1. Ge2Sc2S5 (P-3m1, no. 164): LDA (remark: without LO-TO splitting) highest-frequency Γ mode without LO–TO splitting 363 cm^-1
2. Al3P2As (P3m1, no. 156), +1% strain along [0001], no Poisson relaxation: PBE (remark: without LO-TO splitting) highest-frequency Γ mode without LO–TO splitting 448 cm^-1
3. Hf2Pb3O7 (I4/mmm, no. 139): PBEsol (remark: without LO-TO splitting) highest-frequency Γ mode without LO–TO splitting 709 cm^-1
4. TiSiC2 (P-4m2, no. 115): PBEsol (remark: without LO-TO splitting) highest-frequency Γ mode without LO–TO splitting 760 cm^-1
5. Hg6S3Te2Se (P31m, no. 157): Stillinger-Weber (force field) (remark: without LO-TO splitting) highest-frequency Γ mode without LO–TO splitting 332 cm^-1
6. MgO (magnesium monoxide): PBE (remark: without LO-TO splitting) highest-frequency Γ mode without LO–TO splitting 373 cm^-1; vs experimental value: highest zone-centre phonon = 396 cm⁻¹ (rocksalt, single crystal, 300 K, infrared spectroscopic ellipsometry)
7. tetragonal zirconium(IV) oxide: PBEsol (remark: without LO-TO splitting) highest-frequency Γ mode without LO–TO splitting 641 cm^-1; vs experimental value: highest zone-centre phonon = 648 cm⁻¹ (tetragonal, powder, Raman spectroscopy)
8. Cd2PI (R3m, no. 160), +1.5% isotropic strain within the (0001) plane: PBEsol (remark: without LO-TO splitting) highest-frequency Γ mode without LO–TO splitting 303 cm^-1
9. AlNi2Sb (P4mm, no. 99): MACE-MPA-0 (machine-learned potential) (remark: without LO-TO splitting) highest-frequency Γ mode without LO–TO splitting 281 cm^-1
10. TaS2 (tantalum disulphide), two-dimensional crystal, biaxial in-plane strain ε = -1.5%: PBEsol (remark: without LO-TO splitting) highest-frequency Γ mode without LO–TO splitting 398 cm^-1
11. O3-type sodium thiochromite (R-3m, no. 166), -3% isotropic strain within the (0001) plane: MACE-MPA-0 (machine-learned potential) (remark: without LO-TO splitting) highest-frequency Γ mode without LO–TO splitting 314 cm^-1
12. TaP (tantalum monophosphide) (P-6m2, no. 187): PBE (remark: without LO-TO splitting) highest-frequency Γ mode without LO–TO splitting 359 cm^-1; vs experimental value: TaP (I41md): highest zone-centre phonon = 411 cm⁻¹ (single crystal, Raman at room temperature)